First-principles data

* YRh$_2$B$_2$ (yttrium rhodium boride) (Fddd): DFT-PBEsol (remark: without LO-TO splitting) maximum zone-center phonon frequency (no LO-TO splitting) 816 cm-1
* intermetallic Ba$_6$NaCd$_2$In$_3$ (Immm), biaxial ε$_∥$ = -1%, (010) plane: PET-OMAD-S (machine-learned potential) (remark: without LO-TO splitting) maximum zone-center phonon frequency (no LO-TO splitting) 117 cm-1
* Cd$_2$SnS$_2$Te (P3m1): PET-OMAD-S (machine-learned potential) (remark: without LO-TO splitting) maximum zone-center phonon frequency (no LO-TO splitting) 271 cm-1
* MnO2 (Pnnm), at 4.5 GPa: hybrid DFT (HSE06) (remark: doubtful; without LO-TO splitting) maximum zone-center phonon frequency (no LO-TO splitting) 840 cm-1 [measured: MnO2 (lambda, delithiated spinel, Fd-3m) at ambient pressure: highest zone-centre phonon 640 cm⁻¹ (powder, ex situ Raman mapping)]
* SrZrSi$_2$O$_7$ (C2), biaxial ε$_∥$ = +2%, (001) plane: DFT-PBEsol (remark: without LO-TO splitting) maximum zone-center phonon frequency (no LO-TO splitting) 944 cm-1
* KTaO3 (Pm-3m): DFT-PBEsol (remark: without LO-TO splitting) maximum zone-center phonon frequency (no LO-TO splitting) 528 cm-1 [measured: highest zone-centre phonon 546 cm⁻¹ (single crystal, 300 K, hyper-Raman scattering)]
* K2SrOsO6 (Fm-3m): DFT-PBEsol (remark: without LO-TO splitting) maximum zone-center phonon frequency (no LO-TO splitting) 846 cm-1
* AlB$_4$P$_3$As$_2$ (R3m), at 6 GPa: SG4 (remark: without LO-TO splitting) maximum zone-center phonon frequency (no LO-TO splitting) 794 cm-1